Within r2SCAN+D3(BJ)-ATM, tetragonal germania (at 15 GPa) is found to have a cell volume per atom of 8.8 Å^3/atom. Experimentally, GeO2 (P42/mnm) at ambient pressure has a volume of 9.20 Å³/atom (diffraction). YSc2InN4 (R-3m) (-2.4% uniaxial strain along [0001]) was studied in DFT (PBEsol), where its cell volume per atom equals 12.1 Å^3/atom. Pt8Ge3Si5 (Pm) was studied in DFT (PBEsol), where its cell volume per atom equals 15.4 Å^3/atom. Within DFT (PBEsol), Fe₃GeMn₆Si₂ (P3̄m1, no. 164) is found to have a cell volume per atom of 10.8 Å^3/atom.